Calculated properties

Crystal; Space group; experiment; Functional; Remark; Cell volume per atom [Å³ per atom]
ZrGeHf4O12; I222; -; PBE; -; 23.7
MoW2S3Se3; Cm; -; r²SCAN+D3(BJ); -; 19.3
intermetallic PtCuSn2; Pnnm; -; MACE-MPA-0 (machine-learned potential); -; 20.1
PtNiPd6Ge4Si4; Cm; -; MACE-MPA-0 (machine-learned potential); -; 15.3
hafnium titanium oxide HfTiO4; Pc; -; SevenNet-l3i5 (machine-learned potential); doubtful; 11.3
zinc aluminum gallium selenide ZnAlGaSe4; I-4; -; r2SCAN; -; 24.2
A15 V3As; Pm-3n; -; PET-OMAD-S (machine-learned potential); -; 12.8
In2NP; P3m1; -; PET-OMAD-S (machine-learned potential); -; 20.2
WTaGe2Si2; C2/m; -; MACE-MPA-0 (machine-learned potential); -; 14.9
gallium aluminum oxide GaAlO3; R3c; -; PBEsol; -; 9.1
magnesium zinc oxide Mg3ZnO4; P-43m; -; PBEsol+D3(BJ); -; 11.9
tungsten oxide WO3; P4/nmm; volume 13.83 Å³/atom (diffraction); PBE; -; 14.3
ZrHfGa2P4F2; Imm2; -; PET-MAD-S 1.6+D3(BJ) (machine-learned potential); -; 18.7
PtNi2CoHf2Si4; Cm; -; PET-OMat-S (machine-learned potential); -; 14.1
V6GeSi; Pm-3; -; PBE; -; 13.2
hafnium zirconium nitride HfZr2N3; P-3m1; -; SevenNet-0 (machine-learned potential); -; 12.1
BiSb7Te3Se3; Cm; -; PET-OMAD-S+D3(BJ) (machine-learned potential); -; 27.8
MgCdSn2Si4O12; C2; -; PBEsol; -; 12.3
SnGeSe2; P2_1/m; -; rVV10; -; 27.1
cobalt nickel phosphide CoNiP2; Pmma; -; PBE; -; 12.3
AlSb; Cmcm; AlSb (F-43m): volume 28.86 Å³/atom (diffraction); PET-OMat-S (machine-learned potential); -; 24.7
perovskite ScGdO3; -; volume 12.47 Å³/atom (diffraction); MACE-MPA-0 (machine-learned potential); -; 12.7
fluorite CeO2; -; volume 13.18 Å³/atom (298 K, diffraction); PBE; -; 13.7
L11 CuPt; R-3m; -; SevenNet-0 (machine-learned potential); -; 14.0